{"formula": "Ga5N2PAs2", "sg": "R3m", "xc": "DFT (r2SCAN)", "formation energy [eV/atom]": -0.2}
{"formula": "K₃Na₂AuO₂Te", "sg": "P-4m2", "case": "+1% isotropic strain within the (001) plane", "xc": "HLE17", "hole mass (harmonic mean over directions) [m_e]": 1.530}
{"formula": "Cu₂HfTe₃", "sg": "C2/m", "case": "-1.2% uniaxial strain parallel to [100]", "xc": "DFT (PBEsol)", "energy relative to the unstrained cell [meV/atom]": 0.926, "uniaxial stress, positive in tension [GPa]": -1.001}
{"formula": "Ru₇Ni", "sg": "Fm-3m", "xc": "SCAN+rVV10", "remark": "doubtful", "density of states within about 0.2 eV of the Fermi level [states/eV per atom]": 0.888}
{"formula": "ordered Cd₀.₅Zn₀.₅Te", "sg": "R3m", "case": "under biaxial strain of -3% in the (0001) plane, other dimensions fixed", "xc": "PET-OMat-S (machine-learned potential)", "remark": "without LO-TO splitting", "highest zone-center phonon frequency [cm-1]": 178}
{"formula": "VRe₈", "sg": "I4/mmm", "xc": "DFT (LDA)", "density of states within about 0.2 eV of the Fermi level [states/eV per atom]": 0.968}
{"formula": "CdZn₂BiSb", "sg": "P-3m1", "xc": "DFT (r2SCAN)", "density of states within about 0.2 eV of the Fermi level [states/eV per atom]": 0.284}
{"formula": "C₁₀H₆Te₂", "sg": "P-1", "case": "-1.2% isotropic strain within the (001) plane", "xc": "PET-OMAD-S+D3(BJ) (machine-learned potential)", "volume [Å³/atom]": 11, "observed": "unstrained C10H6Te2 (P-1): volume = 13.11 Å³/atom (298 K, diffraction)"}
{"formula": "ordered PbTe₀.₅Se₀.₅", "sg": "P4mm", "xc": "hybrid DFT (HSE06)", "computed band gap [eV]": 0.0, "observed": "PbTe0.5Se0.5 (alloy, Fm-3m): band gap = 0.3 eV (300 K, optical gap)"}
{"formula": "Mg₄SnTe₄Se", "sg": "Cm", "xc": "hybrid DFT (HSE06)", "volume [Å³/atom]": 34}
{"formula": "Nb3Si5C8", "sg": "P3m1", "case": "at 6 GPa", "xc": "optPBE-vdW", "density of states within about 0.4 eV of the Fermi level [states/eV per atom]": 0.366}
{"formula": "A15 Cr₃Ge", "case": "+1% uniaxial strain parallel to [111]", "xc": "mBEEF", "volume [Å³/atom]": 11}
{"formula": "La₃CuZrS₇", "sg": "P6₃", "case": "+2.4% isotropic strain within the (10-10) plane", "xc": "hybrid DFT (HSE06)", "computed band gap [eV]": 2.8}
{"formula": "BaSrLaNbO₆", "sg": "Cm", "xc": "evGW0@r2SCAN", "computed smallest direct gap [eV]": 5.214, "median energy of the optical transitions [eV]": 9.832}
{"formula": "In2GaAlAs4", "sg": "I-42m", "xc": "MACE-MPA-0 (machine-learned potential)", "volume [Å³/atom]": 27}
{"formula": "Cs₂NaNbOCl₅", "sg": "I4mm", "xc": "SevenNet-0 (machine-learned potential)", "bulk modulus [GPa]": 19}
{"formula": "Se", "sg": "Pnnm", "xc": "r2SCAN+D3(BJ)", "density [g/cm³]": 4.269, "mean distance to the nearest neighbour [Å]": 2.340, "lattice constant a [Å]": 4.712, "lattice constant b [Å]": 10.02, "lattice constant c [Å]": 15.62, "mean distance from the Se site to its 2 nearest neighbours [Å]": 2.343, "observed": "Se (phase not stated): density = 4.8 g/cm³ (given as specific gravity)"}
{"formula": "Ti₃Nb₃CN₅", "sg": "P3m1", "xc": "MACE-MPA-0 (machine-learned potential)", "bulk modulus [GPa]": 289}
{"formula": "Fe₆AlGaSi₄", "sg": "P6/mmm", "xc": "rVV10", "density of states within about 0.4 eV of the Fermi level [states/eV per atom]": 0.645, "spin polarisation near the Fermi level [%]": -55.81, "largest spin moment on one atom [μB]": 1.484}
{"formula": "AlNb4Mo5", "sg": "P4/mmm", "xc": "GAM", "density of states within about 0.2 eV of the Fermi level [states/eV per atom]": 0.910}
{"formula": "ScMnGa", "sg": "P4/nmm", "xc": "hybrid DFT (HSE06)", "net magnetic moment [μB/atom]": 1.1}
{"formula": "Sn₂TiS₆", "sg": "P-31m", "xc": "DFT (r2SCAN)", "hole mass (harmonic mean over directions) [m_e]": 0.690}
{"formula": "CsYbS2", "sg": "P63/mmc", "xc": "DFT (r2SCAN)", "remark": "4f levels left out", "computed smallest direct gap [eV]": 3.302}
{"formula": "Sr₂HfNbSe₆", "sg": "P4/mmm", "xc": "MACE-MPA-0 (machine-learned potential)", "lowest optical phonon at the zone centre (negative if imaginary) [cm⁻¹]": -65.77}